GGA-PBEsol run on Si3C2Ge (I-4m2), -1.5% biaxial strain in the (001) plane finished: strain component in the direction normal to (001) = 1.088 %
GGA-PBE run on BaSrF₂Cl₂ (R-3m) finished: atomic volume = 27 Å³/atom
GGA-PBEsol run on ZnGeN₂ (P3m1) finished: lowest optical phonon frequency at Γ (imaginary shown as negative) = 115.2 cm^-1
GGA-PBEsol run on CoAg₂Cu (Pmm2) finished: atomic volume = 14 Å³/atom
GGA-PBE run on InAlGaP₃ (Cm) finished: mean distance between the phosphorus site and the 4 closest atoms = 2.450 Å
PET-OMat-S+D3(BJ) (machine-learned potential) run on Ga2Al2BP5 (R3m), -4.5% uniaxial strain along [11-20], other dimensions held finished: strain-induced change in total energy = 20.53 meV per atom, stress along the uniaxial loading direction (positive for tension) = -8.144 GPa
PET-OMAD-S (machine-learned potential) run on Ge₂Bi₂Te₅ (Cm), +2% biaxial strain in the (010) plane finished: strain-induced change in total energy = 5.482 meV per atom, avg. in-plane stress (+ = tension) = 1.335 GPa
GGA-PBE run on wurtzite InP (P63mc) finished: theoretical density = 4.581 g/cm3, nearest-neighbor distance averaged over all atoms = 2.577 Å, unit cell dimension a = 4.206 Å, lattice parameter c = 6.901 Å, mean distance between the phosphorus site and the 4 closest atoms = 2.580 Å; vs measured: InP (F-43m): density 4.79 g/cm³ (300 K); InP (P63mc): a = 4.142, c = 6.801 Å (nanostructure, X-ray diffraction)
GGA-PBEsol run on Zr₆NiTe₂ (P-62m) finished: atomic volume = 20 Å³/atom
GGA-PBEsol run on Ni2In-type CaH2 (P63/mmc) finished: calculated energy gap = 0.4 eV
GGA-PBEsol run on TiSeTe, sheet finished: nearest-neighbor distance averaged over all atoms = 2.592 Å, geometric thickness (center to center of the outermost atoms) = 3.805 Å, unit cell dimension a = 3.464 Å, unit cell dimension b = 6.162 Å, mean distance between the titanium site and the 6 closest atoms = 2.659 Å
PBE+D4 run on GaBNP (P-6m2), +2.4% biaxial strain in the (0001) plane, other dimensions held (remark: doubtful: the gap is so narrow that the bands may be crossed or inverted) finished: calculated minimum direct band gap = 0.357 eV
PET-OMAD-S (machine-learned potential) run on Zr₂CuZnSi₄ (P-4m2) finished: incompressibility = 124 GPa
GGA-PBE run on YLuAl₂O₆ (P-3m1) finished: unit cell dimension a = 3.440 Å, lattice parameter c = 11.52 Å, theoretical density = 5.820 g/cm3, nearest-neighbor distance averaged over all atoms = 1.944 Å, d_min(Y–first shell) = 2.255 Å, longest Y–neighbour distance in the first coordination sphere = 2.255 Å
HSE06@PBE run on TaNbO₅ (Pmm2), +2% biaxial strain in the (100) plane finished: calculated minimum direct band gap = 4.488 eV
GFN1-xTB (tight binding) run on TiO₂-II (Pbcn), +1.5% biaxial strain in the (010) plane finished: hole effective mass (harmonic mean over directions) = 1.048 m0, strain-induced change in total energy = 3.568 meV per atom, avg. in-plane stress (+ = tension) = 4.072 GPa; vs measured: unstrained TiO2 (anatase, I41/amd): hole mass 0.8 m_e